Computed values

| compound | symmetry | case | functional | remark | calculated bandgap [eV] | measured |
|---|---|---|---|---|---|---|
| O5PbTi2 | Pmmn | - | GW (G0W0 from PBE) | - | 4.5 | - |
| MoAgPt | I4mm | - | PBEsol | - | 0.0 | - |
| Hg4Se2SnTe3 | R3m | in the SnPb4Se2Te3 lattice | LDA | - | 0.0 | - |
| B27 titanium monosilicide | - | - | optB88-vdW | - | 0.0 | band gap = 0 eV (metallic, no gap) |
| InO4Rh | P2_1/c | - | AM05 | - | 0.0 | - |
| tin diselenide | P2_1 | - | r²SCAN | - | 1.3 | SnSe2 (P-3m1): band gap = 1.2 eV (300 K, optical absorption) |
| BrSTb | Pmmn | - | HSE06+D3(BJ) | not the ground state; doubtful | 3.7 | - |
| AlB2N3 | Cm | (001)-plane biaxial strain: +2%, cell clamped out of plane | rev-vdW-DF2 | - | 2.7 | - |
| HfO4Pb | P-42_1m | in the HfSnO4 lattice | PBEsol | - | 1.6 | - |
| GaInP2 | P-4m2 | (2+2) SL | HISS | - | 2.2 | Ga0.5In0.5P (alloy, F-43m): band gap = 1.85 eV (direct) |
| MnP4Ru | P2/m | - | HSE06 | - | 0.0 | - |
| CNORb | R3m | - | HSE06 | - | 5.6 | - |